First-principles data

crystal	symmetry	case	measured	method	remark	result
rock-salt HfN	Fm-3m	-	bulk modulus = 306 GPa (rock salt, from single-crystal elastic constants)	LDA	-	B0 303 GPa
Mn4AuNi3O12	#204	-	-	PBE+U	-	cell volume per atom 10 A^3/atom
YP2	#191	-	-	GGA-PBEsol	-	B0 98 GPa
YPaO4	#141	+3% isotropic strain within the (001) plane	-	r²SCAN	-	theoretical Eg (direct) 3.067 eV
BaSnZr2O6	#25	under biaxial strain of -3.6% in the (010) plane, other dimensions fixed	-	HSE06@PBE	-	theoretical energy band gap 4.2 eV
fcc cobalt	-	-	Young's modulus = 199.7 GPa (β (fcc), 298 K), C11 = 225 GPa (298 K); Co (P63/mmc): shear modulus = 77.47 GPa (averaged experimental value referred to 0 K)	r²SCAN	-	density of states within about 0.2 eV of the Fermi energy 0.643 states/eV per atom; mean magnitude of the group velocity on the Fermi surface 5.474 10⁵ m/s; spin polarisation near the Fermi level -59.96 %; arithmetic mean of the Voigt and Reuss shear moduli 109.2 GPa; E_VRH 280.0 GPa; second-order elastic constant C11 289.1 GPa
ordered Cd0.5Zn0.5F2	-	2D sheet, +3.6% uniaxial strain along the shortest lattice vector, other dimensions fixed	-	HSE06@PBE	-	EA 4.3 eV
ordered Mg0.5Hg0.5S	#123	-	-	GGA-PBE	-	theoretical energy band gap 0.0 eV
Sr2RhO4 (distrontium rhodate)	#139	-	-	GGA-PBE	-	density of states within about 0.2 eV of the Fermi energy 0.484 states/eV per atom; spin polarisation near the Fermi level -38.53 %; maximum site-projected spin moment 0.578 Bohr magnetons
Lu2FeAl3	#166	-	-	PET-OMat-S (machine-learned potential)	-	formation enthalpy -0.4 eV atom⁻¹
ordered Sn0.875Si0.125	#156	+1.5% isotropic strain within the (10-10) plane	-	GFN1-xTB (tight binding)	-	E_strained − E_unstrained 3.900 meV per atom; ⟨σ∥⟩ (tension positive) 1.331 GPa
TaW	#65	using the HfW cell parameters	-	GGA-PBEsol	-	density of states within about 0.2 eV of the Fermi energy 0.861 states/eV per atom; mean magnitude of the group velocity on the Fermi surface 5.631 10⁵ m/s
InTe (indium monotelluride)	#160	-	-	PBE+D3	-	arithmetic mean of the Voigt and Reuss shear moduli 12.16 GPa; E_VRH 30.82 GPa; energy relative to the P63/mmc phase -2.09 meV per atom; isotropic Poisson ratio (VRH) 0.267
InAlNSb	#156	-	-	PW91	-	density of states within about 0.2 eV of the Fermi energy 0.223 states/eV per atom
WMo3SeTe7	-	sheet	-	PBE+D3(BJ)	-	formation enthalpy -0.2 eV atom⁻¹
GeZrO4	#14	-	-	LAK	-	theoretical energy band gap 3.2 eV
NaTaO3	R3c	-	NaTaO3 (orthorhombic perovskite, Pnma): band gap = 4.0 eV	HSE	-	theoretical Eg (direct) 4.165 eV
Y3NbO7	Cmmm	at 20 GPa	-	GGA-PBE	-	theoretical Eg (direct) 2.777 eV
Nb3ZrO8	#25	-	-	MACE-MPA-0 (machine-learned potential)	without LO-TO splitting	highest Γ-point phonon frequency 568 cm^-1
LiMg5O3F5	R3m	-	-	vdW-DF2	-	effective mass of electrons 0.46 mₑ
LaAgZn	#187	+2% [11-20] uniaxial strain	-	GGA-PBE	-	theoretical energy band gap 0.0 eV
Ti3Al (trititanium aluminide)	#194	-	-	GGA-PBE	without LO-TO splitting	highest Γ-point phonon frequency 306 cm^-1
Sr3HfPb2O9	#65	-	-	r²SCAN	doubtful	hole effective mass mh* harmonically averaged over directions 1.308 mₑ
PbSnO2Se	I4mm	-	-	r²SCAN	doubtful: it includes the strain energy of another functional's geometry	formation enthalpy -1.0 eV atom⁻¹
InAl2N3	Cm	-	-	GGA-PBE	-	hole effective mass mh* harmonically averaged over directions 0.635 mₑ
Hf3ZrO8	P-4m2	-3% biaxial strain in the (001) plane	-	HSE06@PBE	-	theoretical energy band gap 6.4 eV
CaAl2HfO6	#44	under 12 GPa	-	GGA-PBE	-	cell volume per atom 10 A^3/atom
ordered Mg0.5Zn0.5O	#160	under 2 GPa	-	GGA-PBEsol	-	effective mass of electrons 0.25 mₑ
K2Ag2SeTe	#99	+0.8% [001] uniaxial strain	-	PET-OMat-S+D3(BJ) (machine-learned potential)	-	cell volume per atom 27 A^3/atom
FeCoO4	-	2D sheet, biaxially strained in plane by +2%	-	PBE+U	-	density of states within about 0.2 eV of the Fermi energy 0.366 states/eV per atom; spin polarisation near the Fermi level 98.26 %; maximum site-projected spin moment 3.715 Bohr magnetons
Zr2TiGeO8	#8	-1.2% isotropic strain within the (010) plane	-	r²SCAN	-	theoretical energy band gap 3.5 eV
Sc4YN5	#139	-	-	PET-OMAD-S (machine-learned potential)	-	cell volume per atom 12 A^3/atom